Computed values

When In4Al2N3P3 (Cm) is calculated with PET-OMat-S (machine-learned potential), the polycrystalline shear modulus in the Voigt-Reuss-Hill approximation is 42.06 GPa and the VRH Young's modulus is 108.2 GPa. When FeCoB2 (P21/m, no. 11) (+2.4% biaxial strain in the (010) plane) is calculated with GGA-PBEsol (remark: doubtful: the average over energy may be far from the value at the Fermi level itself, and can even change the other way), the DOS near EF (about ±0.2 eV) is 0.508 states/eV per atom. When cubic zirconium oxysulfide is calculated with GGA-PBEsol, the polycrystalline shear modulus in the Voigt-Reuss-Hill approximation is 55.04 GPa, the VRH Young's modulus is 146.5 GPa, the elastic constant C11 is 212.3 GPa, the elastic constant C12 is 110.6 GPa and the elastic constant C44 is 58.02 GPa. We ran GGA-PBEsol on CdI2-type titanium ditelluride and found that its DOS near EF (about ±0.2 eV) is 0.457 states/eV per atom and its mean Fermi speed is 4.581 10⁵ m/s. We ran LDA on ZnGeN2 (zinc germanium nitride) (P21/c, no. 14) (+2% uniaxial strain along [100], other dimensions held) and found that its strain energy Es is 3.669 meV/atom and its σ_uniaxial (tensile > 0) is 5.049 GPa. We ran GGA-PBE on Ga5AlSb6 (P3m1, no. 156) and found that its cell volume per atom is 30.1 Å³/atom. We ran GGA-PBEsol on InGa2Sb3 (I-4m2, no. 119) and found that its cell volume per atom is 30.5 Å³/atom. When In4SbAs3 (P-43m) is calculated with SevenNet-l3i5 (machine-learned potential), the polycrystalline shear modulus in the Voigt-Reuss-Hill approximation is 18.39 GPa, the VRH Young's modulus is 48.30 GPa, the elastic constant C11 is 61.82 GPa, the elastic constant C12 is 33.69 GPa, the elastic constant C44 is 22.01 GPa and the Poisson's ratio (Voigt–Reuss–Hill average) is 0.313. When Gd3NCl6 (P-1, no. 2) is calculated with PBE+U, the cell length a is 7.184 angstrom, the b is 8.266 angstrom and the unit-cell parameter c is 9.942 angstrom. We ran PET-OMAD-S (machine-learned potential) on In2AlPSb2 (P3m1) and found that its cell volume per atom is 29.5 Å³/atom. We ran MACE-MPA-0+D3(BJ) (machine-learned potential) on Ag2HgSiTe4 (I-42m, no. 121) and found that its formation energy from the elements is -0.04 eV per atom. When SnO (Cmc21) is measured, a = 5, b = 5.72, c = 11.12 Å (diffraction, on the paper's own axes). When SnO (tetragonal, P4/nmm) is measured, the density is 6.45 g/cm³ (298 K). When SnO (tin monoxide) (Cmc21, no. 36) is calculated with PBE+D3(BJ), the cell length a is 4.585 angstrom, the b is 5.148 angstrom, the unit-cell parameter c is 11.88 angstrom, the crystallographic density Dx is 6.384 g/cm3, the avg. NN distance rNN is 2.168 angstrom and the minimum distance from Sn to any other atom is 2.167 angstrom. When CaCu5-type lanthanum pentanickel (-1.6% biaxial strain in the (0001) plane) is calculated with GGA-PBEsol, the DOS near EF (about ±0.2 eV) is 0.967 states/eV per atom, the electron spin polarization in an energy window around EF is -29.62 %, the max. atomic spin moment ms is 0.354 μB, the strain energy Es is 6.857 meV/atom and the mean in-plane stress σ∥ (positive = tensile) is -4.846 GPa. We ran SevenNet-l3i5 (machine-learned potential) on TiNbN2 (P-6m2, no. 187) and found that its elastic constant C44 is 85.34 GPa, its Poisson's ratio (Voigt–Reuss–Hill average) is 0.314, its vL (polycrystal) is 8.146 km/s, its isotropic aggregate VS is 4.246 km/s and its Debye temperature ΘD from the average sound velocity is 647.7 K. When Sn2SiS4 (P21/c, no. 14) (+3% uniaxial strain along [010]) is calculated with rev-vdW-DF2 (remark: doubtful), the electron effective mass is 0.81 m₀. We ran LDA on Na2H2OS (Pm) (+1.6% uniaxial strain along [001]) and found that its cell length a is 3.458 angstrom, its b is 3.763 angstrom, its unit-cell parameter c is 6.071 angstrom, its crystallographic density Dx is 2.045 g/cm3, its avg. NN distance rNN is 1.546 angstrom and its min. O–1NN distance is 0.979 angstrom. When ordered Hf0.5Ti0.5VO4 (Cmm2, no. 35) (+2.4% uniaxial strain along [100], other dimensions held) is calculated with GGA-PBE (remark: doubtful), the strain energy Es is 7.549 meV/atom. When ordered Si0.5Ge0.4Sn0.1 (R3m, no. 160) (at 1 GPa) is calculated with LAK, the cell volume per atom is 23.0 Å³/atom. We ran PET-MAD-S 1.6 (machine-learned potential) on ordered Ta0.25Nb0.75As0.5P0.5 (Pmm2, no. 25) (-1.2% biaxial strain in the (001) plane) and found that its strain energy Es is 4.614 meV/atom and its mean in-plane stress σ∥ (positive = tensile) is -3.760 GPa. We ran GGA-PBE on YScGaN3 (P3m1, no. 156) and found that its electron effective mass is 0.35 m₀. We ran PET-OMat-S (machine-learned potential) on NaCaAsO4 (Pnma, no. 62) (+4.5% biaxial strain in the (001) plane, other dimensions held) (remark: without LO-TO splitting) and found that its highest Γ-point phonon frequency is 809 cm⁻¹. We ran HSE on Cs2TiF6 (P-3m1) and found that its theoretical lowest direct bandgap is 7.118 eV. When tetragonal strontium stannate (+2.25% uniaxial strain along [001], other dimensions held) is calculated with PET-OMat-S (machine-learned potential), the strain energy Es is 5.443 meV/atom and the σ_uniaxial (tensile > 0) is 5.444 GPa. When ordered Mg0.5Hg0.5Te (Fd-3m, no. 227) is calculated with LDA, the DOS near EF (about ±0.4 eV) is 0.463 states/eV per atom. When ordered Mg0.5Zn0.5O (R-3m, no. 166) (+2.4% uniaxial strain along [0001], other dimensions held) is calculated with GGA-PBE, the electron effective mass is 0.25 m₀. We ran PBE+D4 on RbCdF3 (rubidium cadmium fluoride) (Pm-3m, no. 221) (on the lattice of CsCdF3) and found that its static k value is 17.8. We ran PET-OMat-S (machine-learned potential) on BaMnAsBi (I4/mmm) and found that its cell volume per atom is 29.6 Å³/atom. We ran GGA-PBEsol on CuCrHfSe4 (P2/m) (+2% uniaxial strain along [001], other dimensions held) and found that its avg. NN distance rNN is 2.545 angstrom, its min. Cu–1NN distance is 2.495 angstrom and its largest Cu–ligand distance in the first coordination shell is 2.658 angstrom. When In4NPAs2 (Cm) is calculated with r²SCAN, the formation energy from the elements is -0.20 eV per atom. Experiment gives unstrained CdS (P63mc) a band gap of 2.42 eV (bulk). We ran GLLB-SC on greenockite (cadmium sulfide) (-0.75% biaxial strain in the (0001) plane) and found that its theoretical band gap is 2.30 eV. When WMoN2 (Imm2) (+1.2% biaxial strain in the (001) plane) is calculated with GGA-PBE, the cell length a is 2.905 angstrom, the b is 5.819 angstrom, the unit-cell parameter c is 4.934 angstrom, the crystallographic density Dx is 12.26 g/cm3, the avg. NN distance rNN is 2.178 angstrom and the min. W–1NN distance is 2.190 angstrom. We ran PET-OMat-S (machine-learned potential) on VPt3 (Pm-3m) and found that its minimum optical phonon frequency ω_min at the Γ point (imaginary modes negative) is 104.6 cm⁻¹.